In the lab, GeHfO4 (I41/a) shows a volume of 10.34 Å³/atom (diffraction). At the PBEsol level, GeHfO4 [P21/m] shows a volume of 17.7 Å3/atom.
At the rigid-ion Morse (force field) level, scandium orthoaluminate [R3c] ((0001) in-plane biaxial strain of +2%) shows an E_strain of 11.66 meV/atom and a mean biaxial stress (tension positive) of 9.087 GPa.
When TiB2 (P6/mmm) is measured, the C33 is 440 GPa (single crystal), the C44 is 262.6 GPa (single crystal, 300 K), the Poisson's ratio is 0.11 (ceramic, hot pressed), the longitudinal speed of sound is 11.3 km/s (ceramic, ultrasonic velocity), the transverse speed of sound is 7.32 km/s (ceramic, density 4.48 g/cm3) and the Debye temperature is 820 K (calorimetric, low temperature, acoustic modes only convention, low-temperature heat capacity). At the r2SCAN level, AlB2-type titanium diboride [P6/mmm] shows an elastic stiffness coefficient c33 of 468.4 GPa, an elastic stiffness coefficient c44 of 263.6 GPa, a ν_VRH of 0.119, a vL (polycrystal) of 11.71 km s⁻¹, a shear sound speed (polycrystalline) of 7.698 km s⁻¹ and a θD from elastic constants of 1228 K.
Experiment gives InTe (P63/mmc) a band gap of 1.8 eV (film, 2 layers, scanning tunnelling spectroscopy). At the GW (G0W0@PBE) level, indium(II) telluride [P63/mmc] (remark: doubtful: the step to a band edge, which was taken from another method's bands, may not hold here) shows a computed smallest direct gap of 0.844 eV.
According to r2SCANh, YScAlN3 [P3m1] has a computed energy gap of 1.40 eV.
At the LDA level, SnPt2S6 [P-31m] shows a computed smallest direct gap of 0.858 eV.
According to PBE, In3Ga3N4As2 [P3m1] (+1% biaxial strain in (10-10), no Poisson relaxation) has an average DOS within approximately ±0.4 eV of the Fermi level of 0.085 states/eV per atom, an E_strain of 2.326 meV/atom and a mean biaxial stress (tension positive) of 2.133 GPa.
At the r2SCAN+D3(BJ) level, LiPO2 [P3m1] shows a hole conductivity effective mass (directional harmonic mean) of 0.540 m_e.
In the lab, unstrained HfGe (Pnma) shows a band gap of 0 eV (metallic, no gap). According to RPBE, HfGe [F-43m] (same cell size and shape as PbGe) has a computed energy gap of 0.53 eV.
According to HSE06, ScAlSi2O7 [C2] (-0.75% biaxial strain in the (100) plane) has a computed smallest direct gap of 6.549 eV.
According to PBE, NaLiMg2Pd2H6 [P-3m1] has a ΔEf of -0.17 eV atom⁻¹.
At the MACE-MPA-0 (machine-learned potential) level, KInOSe [Pmm2] (remark: without LO-TO splitting) shows a top zone-centre optical mode of 370 cm^-1.
At the PBE+U level, SrSnTi2O6 [P4/mmm] (remark: doubtful) shows an electron effective mass of 0.68 m_e.
According to r2SCAN, ScAlN2 [C2/m] (remark: without LO-TO splitting) has a top zone-centre optical mode of 784 cm^-1.
In experiments on Si0.75Ge0.25 (diamond-type random alloy, Fd-3m), the highest zone-centre phonon is 502 cm⁻¹ (film, 300 K, Raman scattering). According to r2SCAN, GeSi3 [P3m1] (+3% biaxial strain in (0001), no Poisson relaxation) (remark: without LO-TO splitting) has a top zone-centre optical mode of 468 cm^-1.
As measured, VNi2 (Immm) has a volume of 11.57 Å³/atom (diffraction). According to MEAM (force field), MoPt2-type VNi2 (remark: doubtful: it relaxed to a cell whose proportions differ from the given one's by over 8%) has a volume of 12.1 Å3/atom.
According to optB88-vdW, ZnSnO2 [Imma] has a ΔEf of -1.35 eV atom⁻¹.
At the WC level, K2AuAlI6 [P4/mmm] shows an average DOS within approximately ±0.2 eV of the Fermi level of 0.087 states/eV per atom.
When unstrained TiO2 (phase not stated) is measured, the band gap is 3.0 eV (298 K). According to GW (G0W0@PBE), titanium(IV) oxide [I41/amd] (same cell size and shape as HfO2) has a computed energy gap of 3.03 eV.
At the LDA level, TiGeO4 [Cmmm] shows a computed smallest direct gap of 1.032 eV.
As measured, unstrained SiC (3C, F-43m) has a hole mass of 0.45 m_e. According to vdW-DF-cx, β-carborundum ([110] axis strained by +3%, remaining dimensions unchanged) has a hole conductivity effective mass (directional harmonic mean) of 0.500 m_e, an E_strain of 14.07 meV/atom and a uniaxial stress σ (positive in tension) of 13.81 GPa.
According to rev-vdW-DF2, 1T-tungsten(IV) sulfide [P-3m1] has an average DOS within approximately ±0.2 eV of the Fermi level of 0.374 states/eV per atom, an avg. Fermi velocity vF of 4.432 10⁵ m/s and an energy relative to the R-3m phase of 5.88 meV/atom.
According to WC, VNbO4 [Cmmm] (+1% biaxial strain in the (001) plane) has an average DOS within approximately ±0.2 eV of the Fermi level of 0.515 states/eV per atom, a spin polarization around the Fermi energy of 81.04 % and a highest spin moment of any atom of 1.362 μB.
At the MACE-MPA-0 (machine-learned potential) level, Ag2In [Cm] ((001) in-plane biaxial strain of +1.2%) shows a volume of 19.9 Å3/atom.